Computed values

[DFT-r2SCAN] TlRu2O8 [C2/m]: bandgap calculated with spin–orbit coupling (SOC) = 0.00 eV
[DFT-r2SCAN] σ-Ta2Al [P4_2/mnm]: per-atom electron population of the occupied Ta(5d) states = 4.1, Ta 5d-band center vs. E_F (occupied states) = -2.04 eV, per-atom electron population of the occupied Al(3p) states = 2.4, Al 3p-band center vs. E_F (occupied states) = -3.30 eV
[DFT-r2SCAN] ZrTa4Mn5 [P4/mmm]: E_form = -0.07 eV per atom
[DFT-r2SCAN] La3Cu4Sn2Ge2 [Immm]: worst-axis resistivity scaling figure of merit ρ_0 × λ = 51.0 ×10⁻¹⁶ Ω m²
[DFT-r2SCAN] Sc4As2SeS [P2/m]: V_zz(Se) = -1.30 ×10²¹ V/m², EFG asymmetry parameter η at the Se site = 0.70, V_zz(S) = -0.48 ×10²¹ V/m², EFG asymmetry parameter η at the S site = 0.89, absolute value of eQV_zz/h at the sulfur nucleus = 0.810 MHz, frequency of the uppermost S NQR line = 0.455 MHz
[r2SCAN+rVV10] Au3TaTe4 [P-43m]: Pugh's ratio B/G = 1.83, longitudinal sound velocity = 2.51 km/s, sound velocity v_T (shear mode) = 1.41 km/s, average sound velocity = 1.57 km/s, characteristic Debye temperature Θ = 150 K, theoretical minimum κ_L = 0.31 W/(m K)
[r2SCAN+rVV10] AuGe2Te2 [C2/c]: closest Au–Ge contact distance = 2.59 Å, closest Ge–Te contact distance = 2.70 Å
[r2SCAN+U] Mg2MnIrO6 [R3]: DOS at E_F = 0.27 per eV per atom
[r2SCAN+U] Sr2CoMoO6 [C2/m]: V_zz(Sr) = -2.49 ×10²¹ V/m², EFG asymmetry parameter η at the Sr site = 0.61, absolute value of eQV_zz/h at the strontium nucleus = 18.4 MHz, frequency of the uppermost Sr NQR line = 2.97 MHz, V_zz(Co) = 10.4 ×10²¹ V/m², EFG asymmetry parameter η at the Co site = 0.09
[DFT-r2SCAN] Os3AlSi2 [P4/mmm]: bare plasma frequency ω_pl = 6.45 eV, r.m.s. Fermi speed = 7.55 ×10⁵ m/s, ρ_0 × λ = 10.3 ×10⁻¹⁶ Ω m², plasma frequency along the direction where it is lowest = 6.11 eV, Drude plasma energy (maximum over directions) = 6.61 eV, product of bulk resistivity and mean free path (ρ_0λ) along the optimal axis = 9.84 ×10⁻¹⁶ Ω m²
[r2SCAN+rVV10] SrLa2YSe4 [P2/m]: spectral extent of optical hyperbolicity = 0.00 eV, average interband ε₂ between 800 and 2500 nm = 5.1
[r2SCAN+rVV10] In2PaBr6 [P2_1/c]: electron effective mass m_e* at 11° to [10−1] = 18 m_0, electron effective mass m_e* at 24° to [101] = 20 m_0, b-axis electron effective mass = 20 m_0
[DFT-r2SCAN] SrYSe2F [P4/nmm]: per-atom electron population of the occupied Y(4d) states = 1.6, yttrium 4d band centre (filled states only, valence band top at zero) = -2.46 eV, per-atom electron population of the occupied Se(4p) states = 4.9, selenium 4p band centre (filled states only, valence band top at zero) = -1.85 eV, per-atom electron population of the occupied F(2p) states = 5.8, fluorine 2p band centre (filled states only, valence band top at zero) = -4.24 eV
[DFT-r2SCAN] LaBiAl2O6 [Imm2]: closest Al–O contact distance = 1.88 Å, closest Bi–O contact distance = 2.36 Å, closest La–O contact distance = 2.41 Å
[r2SCAN+U] Na2CoTeO6 [Cc]: average partial charge on sodium by Bader partitioning = 0.89 e, average partial charge on cobalt by Bader partitioning = 1.67 e, average partial charge on tellurium by Bader partitioning = 3.39 e, average partial charge on oxygen by Bader partitioning = -1.14 e
[r2SCAN+rVV10] VF5 [P2_12_12_1]: V/N = 12.5 Å^3/atom [experimental value: VF5 (Pnma): volume 14.16 Å³/atom (diffraction)]
[DFT-r2SCAN] Ba2Ni3Ge2 [Pmma]: orbital-resolved DOS at E_F for Ba 5d (eV⁻¹ per Ba atom) = 0.46, orbital-resolved DOS at E_F for Ni 3d (eV⁻¹ per Ni atom) = 0.70, orbital-resolved DOS at E_F for Ge 4s (eV⁻¹ per Ge atom) = 0.020, orbital-resolved DOS at E_F for Ge 4p (eV⁻¹ per Ge atom) = 0.45
[DFT-r2SCAN] NaLiCuF4 [Imma]: closest Cu–F contact distance = 1.88 Å, closest Li–F contact distance = 1.93 Å, closest Na–F contact distance = 2.16 Å
[DFT-r2SCAN] Y4GaC2S [P-6m2]: position of the reflectivity dip = 400 nm, reflectance at the dip = 24 %
[DFT-r2SCAN] La2Ga3 [Cmce]: DOS at E_F = 0.57 per eV per atom
[DFT-r2SCAN] BaSn(SO4)2 [P-3]: elastic stiffness C15 = -6.1 GPa
[DFT-r2SCAN] Ag6Si2O7 [C2/m]: m_e* = 0.54 m_0
[r2SCAN+rVV10] Au2GaBr6 [C2/c]: DOS at E_F = 0.21 per eV per atom
[r2SCAN+U] SnTaV2O8 [Cmmm]: DOS at E_F = 0.13 per eV per atom